At the r²SCAN+rVV10 level, PdAl2S4 (space group P2_1/c) shows a density of 3.28 g/cm³ and a cohesive energy of 4.45 eV/atom. According to DFT (r2SCAN), Zr2V3Os (space group P6_3/mmc) has an energy of formation of -0.32 eV/atom. At the r²SCAN+rVV10 level, PdBr2 (palladous bromide) (space group C2/c) shows an energy of formation of -0.38 eV/atom. When PdBr2 (P21/c) is measured, the formation enthalpy is -104.2 kJ/mol (298 K). At the DFT (r2SCAN) level, Al3BN4 (space group Pmn21) shows an energy of formation of -1.40 eV/atom. According to r²SCAN+U fit to orders, Monte Carlo, layered Li2MnO3 (space group C2/m) (transition: Néel) has a Néel temperature by the fit to orders of 23 K. Experimentally, it has a Néel temperature of 36.5 K (roughly, by magnetisation, on a single crystal). According to hybrid DFT (HSE06), LiTlCu2S2 (space group P4/nmm) has a computed least direct gap of 1.41 eV. At the DFT (r2SCAN) level, HgV2O6 (space group C2/m) shows a density of 5.53 g/cm³, an energy above competing phases of -18 meV/atom and a cohesive energy of 5.04 eV/atom. At the hybrid DFT (HSE06) level, Na2BaHfSi2O8 (space group P-3) shows a computed least direct gap of 6.06 eV, a density of 4.96 g/cm³ and an energy above competing phases of 8 meV/atom. According to DFT (r2SCAN), LiBiCu2F8 (space group I422) has a largest atomic moment of 0.76 μB, a magnetisation of 0.00 T and a lead of parallel spins over the best other order of -2 meV per magnetic atom. At the HSEsol level, Mg4CdTe5 (space group I-4) shows a volume of 33.2 Å³/atom. At the DFT-PBE level, Ba2OsH6 (space group Fm-3m) shows an energy of formation of -0.54 eV/atom. According to r²SCAN+U, Cs9Cr7O24 (space group R3) has a volume of 21.5 Å³/atom. At the DFT (r2SCAN) level, Cu2CoGeS4 (copper cobalt germanium sulfide) (space group I-42m) shows a density of 4.43 g/cm³, an energy above competing phases of -8 meV/atom and a cohesive energy of 3.98 eV/atom. Experiment gives Cu2CoGeS4 (I-42m) a density of 4.348 g/cm³ (tetragonal, from X-ray lattice parameters). According to r²SCAN+U, CoMn2OsO6 (space group P1) has a net moment of 0.10 μB/atom. At the DFT (r2SCAN) level, CdZnNCl (space group Pnma) shows a density of 4.83 g/cm³ and a cohesive energy of 2.65 eV/atom. At the DFT (r2SCAN) level, WCoB (space group P-62m) shows a volume of 10.2 Å³/atom. Experiment gives WCoB (Pnma) a volume of 10.20 Å³/atom (diffraction). At the r²SCAN+rVV10 level, (C4H4N2)(C2Br4) (space group P-1) shows a volume of 16.1 Å³/atom. At the r²SCAN+rVV10 level, ZrAsBr (space group Pmmn) shows a net moment of 0.00 μB/atom. At the r²SCAN+rVV10 level, CsAlTi2O6 (space group I4_1/a) shows a volume of 18.2 Å³/atom. At the r²SCAN+rVV10 level, CoPS (cobalt phosphosulphide) (space group Pca2_1) shows a density of 5.18 g/cm³, an energy above competing phases of -104 meV/atom and a cohesive energy of 4.52 eV/atom. Experimentally, CoPS (pyrite-type derivative) has a density of 5.08 g/cm³ (298 K, tetragonal, X-ray density). According to DFT (r2SCAN), GdCu2Sn2 (space group P4/nmm) has a largest atomic moment of 7.15 μB, a magnetisation of 0.00 T, a size of the spin polarisation at Fermi level of 0.0 % and a lead of parallel spins over the best other order of -12 meV per magnetic atom. According to r²SCAN+D4, GeI2 (space group R-3m) has a step in the vacuum level across a free layer of 0.00 eV. At the DFT (r2SCAN) level, wurtz-kesterite Ag2FeSiS4 shows a volume of 20.8 Å³/atom. According to r²SCAN+rVV10, Sb2Te3Se (space group P-1) has an energy of formation of -0.12 eV/atom. According to DFT (r2SCAN), RbBaF3 (space group R-3) has a density of 3.89 g/cm³ and a cohesive energy of 4.65 eV/atom. At the r²SCAN+rVV10 with independent particles and HSE06's gap level, Na2MgIn2S5 (space group R3m) (gap: HSE06, wavelength: 589, thickness: 500) shows a spread of the onset of absorption between polarisations of 0.42 eV, an absorption coefficient at 589 nm of 0.13 per μm, a limiting solar efficiency of a film 500 nm thick of 4.4 % and an electronic permittivity by independent particles of 5.44. At the DFT-PBE level, cobalt pentlandite (Co9S8) shows a net moment of 0.00 μB/atom. According to r²SCAN+U+rVV10, TiVCl4 (space group P2/c) has an energy of formation of -1.61 eV/atom. According to r²SCAN+rVV10, Cs2PtP2 (space group Cmcm) (gap: HSE06, wavelength: 589, thickness: 500) has a computed Kane energy of the transition across the least direct gap of 0.10 eV. At the DFT (r2SCAN) level, LiLaO2 (space group P3m1) shows an energy of formation of -2.89 eV/atom. According to hybrid DFT (HSE06), B1 scandium(III) nitride has a computed least direct gap of 2.01 eV. When ScN (Fm-3m) is measured, the smallest direct gap is 2.1 eV (rock-salt). According to DFT (r2SCAN), BaPbCu2S4 (space group Ama2) has a volume of 24.3 Å³/atom.